Calculated properties

## ordered Cd₀.₈Hg₀.₂S in R3m
Stillinger-Weber (force field) results
shear modulus (VRH average): 37.59 GPa
Young's modulus (Voigt–Reuss–Hill average): 93.95 GPa
single-crystal elastic constant C11: 115.8 GPa
single-crystal elastic constant C12: 37.19 GPa
single-crystal elastic constant C13: 34.14 GPa
single-crystal elastic constant C33: 120.0 GPa

## NbTiN2 in P-6
SevenNet-l3i5 (machine-learned potential) results
shear modulus (VRH average): 99.25 GPa
Young's modulus (Voigt–Reuss–Hill average): 259.8 GPa
single-crystal elastic constant C11: 321.2 GPa
single-crystal elastic constant C12: 193.0 GPa
single-crystal elastic constant C13: 121.9 GPa
single-crystal elastic constant C33: 542.1 GPa

## cubic LaAlO3 in Pm-3m
PBE+D3 results
shear modulus (VRH average): 137.9 GPa
Young's modulus (Voigt–Reuss–Hill average): 333.4 GPa
relative total energy (Imma phase taken as zero): 3.05 meV/atom
Poisson's ratio νH in the Hill approximation: 0.209
longitudinal wave velocity of the polycrystalline aggregate: 7.606 km/s

## ordered PdGe₀.₂₅Si₀.₇₅ in Cmc2₁
PET-OMat-S (machine-learned potential) results
shear modulus (VRH average): 47.56 GPa
Young's modulus (Voigt–Reuss–Hill average): 127.7 GPa
Poisson's ratio νH in the Hill approximation: 0.343
longitudinal wave velocity of the polycrystalline aggregate: 5.040 km/s
shear sound speed (polycrystalline): 2.466 km/s
θD^el: 331.0 K

## Ta3WC2 in P-3m1, P-3m1 order with 25% unlike pairs
PET-MAD-S 1.6 (machine-learned potential) results
shear modulus (VRH average): 128.0 GPa
Young's modulus (Voigt–Reuss–Hill average): 330.9 GPa
highest phonon frequency at q = 0 for the cell used in the calculation: 649.3 1/cm
energy relative to the ordered P3m1 structure: -0.107 meV/atom
Poisson's ratio νH in the Hill approximation: 0.292
longitudinal wave velocity of the polycrystalline aggregate: 5.311 km/s

## TiTaSi in Ima2
MACE-MPA-0 (machine-learned potential) results
shear modulus (VRH average): 94.26 GPa
Young's modulus (Voigt–Reuss–Hill average): 240.2 GPa
Poisson's ratio νH in the Hill approximation: 0.274
longitudinal wave velocity of the polycrystalline aggregate: 5.811 km/s
shear sound speed (polycrystalline): 3.241 km/s
θD^el: 427.7 K

## ordered ZnSe₀.₂₅Te₀.₇₅ in Pmm2
DFT-PBEsol results
shear modulus (VRH average): 24.85 GPa
Young's modulus (Voigt–Reuss–Hill average): 64.52 GPa
Poisson's ratio νH in the Hill approximation: 0.298
longitudinal wave velocity of the polycrystalline aggregate: 3.907 km/s
shear sound speed (polycrystalline): 2.094 km/s

## SnGeSSe in P3m1
SevenNet-l3i5 (machine-learned potential) results
shear modulus (VRH average): 6.71 GPa
Young's modulus (Voigt–Reuss–Hill average): 18.77 GPa
single-crystal elastic constant C11: 51.37 GPa
single-crystal elastic constant C12: 41.46 GPa
single-crystal elastic constant C13: 25.40 GPa
single-crystal elastic constant C33: 26.32 GPa

## PbSiC2 in P3m1
DFT-PBEsol results
shear modulus (VRH average): 93.00 GPa
Young's modulus (Voigt–Reuss–Hill average): 229.8 GPa
single-crystal elastic constant C11: 276.9 GPa
single-crystal elastic constant C12: 80.99 GPa
single-crystal elastic constant C13: 60.75 GPa

## Ga3P2Sb in I-4m2
DFT-PBE results
shear modulus (VRH average): 40.08 GPa
Young's modulus (Voigt–Reuss–Hill average): 99.74 GPa
single-crystal elastic constant C11: 126.9 GPa
single-crystal elastic constant C12: 22.76 GPa
single-crystal elastic constant C13: 45.70 GPa

## SnMoS4 in P-6m2
PET-OMat-S+D3(BJ) (machine-learned potential) results
remark: doubtful: the cell is unstable against strain in DFT
shear modulus (VRH average): 22.94 GPa
Young's modulus (Voigt–Reuss–Hill average): 59.86 GPa
single-crystal elastic constant C11: 176.0 GPa
single-crystal elastic constant C12: 52.76 GPa
single-crystal elastic constant C13: 12.33 GPa
single-crystal elastic constant C33: 50.87 GPa

## cubic perovskite barium zirconate, initialized in Pm-3m symmetry
MACE-MPA-0 (machine-learned potential) results
shear modulus (VRH average): 85.49 GPa
Young's modulus (Voigt–Reuss–Hill average): 215.5 GPa
single-crystal elastic constant C11: 285.3 GPa
single-crystal elastic constant C12: 81.92 GPa
single-crystal elastic constant C44: 76.13 GPa
Poisson's ratio νH in the Hill approximation: 0.260
expt.: shear modulus 97.2 GPa (polycrystal, 96% dense, 298 K), Young's modulus 243 GPa, Poisson's ratio 0.237 (polycrystal, 96% dense, 298 K)